How well do first-principles methods describe CuSbS2 (Pnma)?

Longitudinal speed of sound: calculated: r²SCAN+D3, from the elastic constants 4.38 km/s | expt.: 3.13 km/s (single crystal, ultrasound)
Bulk modulus: calculated: r²SCAN 21 GPa | expt.: 49 GPa (single crystal, synchrotron single-crystal XRD in neon)
Density: calculated: HSE 4.42 g/cm³; GGA-PBE 4.39 g/cm³; HSEsol 5.14 g/cm³; GGA-PBEsol 5.178 g/cm³; r²SCAN 4.64 g/cm³; r²SCAN+rVV10 4.66 g/cm³; PBE+D3(BJ) 5.139 g/cm³; HSE06+D3 5.26 g/cm³ | expt.: 4.95 g/cm³ (chalcostibite, natural mineral); 4.959 g/cm³ (chalcostibite, natural mineral, specific gravity)